According to optB88-vdW, Cs₄Na₂Li₂TeSe₃ (space group #42) has a mean electron effective mass of 0.24 electron masses.

According to DFT-r2SCAN, Cu2ZnSiTe4 (space group I-4) (remark: without LO-TO splitting) has a highest zone-center phonon frequency of 333 cm⁻¹.

According to SevenNet-0 (machine-learned potential), KAcPH (space group #129) has a formation energy of -0.66 eV per atom.

According to DFT-PBEsol, Ti2SiO6 (space group C2) has a formation energy of -2.98 eV per atom.

At the r²SCAN+D4 level, Ba₅SrTe₂Se₄ (space group #12) (remark: doubtful: it includes the strain energy of another functional's geometry) shows a formation energy of -2.27 eV per atom.

At the DFT-PBEsol level, Mo3Ir (space group Pm-3n) shows a bulk modulus of 307 GPa.

At the evGW0@r²SCAN level, ScGa2Al2N5 (space group R3m) shows a computed smallest direct gap of 3.953 eV.

At the DFT-PBEsol level, strontium triarsenide (space group #12) shows a highest zone-centre vibration of the computed cell of 244.8 cm⁻¹.

According to MACE-MPA-0 (machine-learned potential), Ti₃VGa₂N₂ (space group #156) has a bulk modulus of 147 GPa.

At the DFT-r2SCAN level, Mn₄Co₃Ni (space group #123) shows a volume of 11.7 Å³ per atom.

According to r²SCAN+D3(BJ)-ATM, ScInO3 (space group Pmn21) (remark: doubtful: it includes the strain energy of another functional's geometry) has a formation energy of -2.70 eV per atom.

According to DFT-HSE06, barium dioxide (space group #63) (remark: doubtful: it relaxed to a cell whose proportions differ from the given one's by over 8%) has a computed band gap of 4.12 eV.

According to rVV10, germanium(IV) selenide (space group #186) (remark: doubtful: it relaxed to a cell whose proportions differ from the given one's by over 8%) has a volume of 23.2 Å³ per atom.

According to DFT-PBEsol, silicon(IV) oxide (space group #14) (ε_biax = -1.5% in the (100) plane) has a volume of 14.7 Å³ per atom. In the lab, unstrained SiO2 (P3221) shows a volume of 12.56 Å³/atom (298 K, diffraction).

According to DFT-PBEsol, MgHg2MnTe4 (space group P-4m2) (remark: not the ground state; without LO-TO splitting) has a highest zone-center phonon frequency of 262 cm⁻¹.

According to optB88-vdW, K₃NaCl₄ (space group #65) has a formation energy of -2.41 eV per atom.

According to DFT-r2SCAN, Al₇N₂P₅ (space group #160) (remark: doubtful) has a lattice constant c of 63.24 Å.

At the r²SCAN+D3(BJ) level, HfSSe (space group #156) (+2% equibiaxial strain in (0001), other strain components zero) (remark: without LO-TO splitting) shows a highest zone-center phonon frequency of 310 cm⁻¹.

According to r²SCAN+D3(BJ), cubic perovskite lithium metatantalate (remark: without LO-TO splitting) has a highest zone-center phonon frequency of 618 cm⁻¹.

At the GFN1-xTB (tight binding) level, Ga₃AlAs₄ (space group #38) shows a volume of 23.4 Å³ per atom.

According to DFT-PBEsol, KCsLi₂S₂ (space group #99) has a lowest optical phonon at the zone centre (negative if imaginary) of 76.56 cm⁻¹, a mean lattice thermal conductivity at 300 K of 1.891 W/(m K), a lattice thermal conductivity across the c axis at 300 K of 2.417 W/(m K), a lattice thermal conductivity along the c axis at 300 K of 0.839 W/(m K), a mean lattice thermal conductivity at 300 K with a single isotope of each element of 1.902 W/(m K) and a mean electronic relative permittivity of 4.015.

According to DFT-HSE06, Bi₂AsN (space group #123) has a computed band gap of 0.00 eV.

At the DFT-HSE06 level, Cd₅ZnSSe₅ (space group #146) (ε_biax = +1% in the (0001) plane) shows a lowest optical phonon at the zone centre (negative if imaginary) of 40.45 cm⁻¹.

At the DFT (LDA) level, Y4RuCo (space group I422) shows a density of states within about 0.4 eV of the Fermi level of 1.036 states/eV per atom.

According to DFT-HSE06, Ga₃NPSb (space group #156) (remark: doubtful: it includes the strain energy of another functional's geometry) has a formation energy of -0.02 eV per atom.

At the DFT-r2SCAN level, AlInSbBi (space group #25) (ε_biax = -1.6% in the (010) plane) shows a longest distance from Al to its first shell of neighbours of 2.752 Å and a strain normal to the (010) plane of 0.981 %.

At the DFT-HSE06 level, Bi₄O₄TeS (space group #65) shows a density of 9.309 g/cm³, a mean distance to the nearest neighbour of 2.515 Å, a lattice constant a of 5.518 Å, a lattice constant b of 12.41 Å, a lattice constant c of 5.519 Å and a mean distance from Te to its 22 nearest neighbours of 3.648 Å.

At the DFT-r2SCAN level, SrZnSn (space group #194) (remark: without LO-TO splitting) shows a highest zone-center phonon frequency of 193 cm⁻¹.

According to SevenNet-0 (machine-learned potential), MgY2O4 (space group Cmce) has a volume of 12.7 Å³ per atom.

According to optB88-vdW, Al₆P₂AsSb₃ (space group #156) has a volume of 25.7 Å³ per atom.

According to DFT-r2SCAN, HfMoSi₄C₆ (space group #25) has a lowest optical phonon at the zone centre (negative if imaginary) of 65.49 cm⁻¹.

According to r²SCAN+D3(BJ)-ATM, ScHfPtPd (space group #216) has a density of states within about 0.2 eV of the Fermi level of 0.747 states/eV per atom and a mean Fermi velocity of 5.149 10⁵ m/s.